Simulation summary

PET-OMAD-S (machine-learned potential) predicts that CsZnAs in P4/nmm, tetragonal has a volume of 27.4 Å³ per atom. rVV10 predicts that TiMo3S6Te2 in P3m1, trigonal ((0001) in-plane biaxial strain of +3%) has a volume of 21.6 Å³ per atom. r²SCAN gives Cd2SeTe in I-42d a volume of 31.9 Å³ per atom. DFT-LDA predicts that HfIr2Si2 in I4/mmm has a volume of 15.0 Å³ per atom. HSE predicts that MgZn2Ga3 in Cmmm, orthorhombic has a volume of 17.3 Å³ per atom. GFN1-xTB (tight binding) predicts that zinc-blende SiC ((111) in-plane biaxial strain of -0.5%) has a volume of 11.2 Å³ per atom. In the lab, unstrained SiC (F-43m) shows a volume of 10.35 Å³/atom (diffraction). HSEsol gives Ga2B2N3Sb in R3m a volume of 11.4 Å³ per atom. r²SCAN gives HfPb2GeO8 in Immm, orthorhombic a volume of 12.5 Å³ per atom.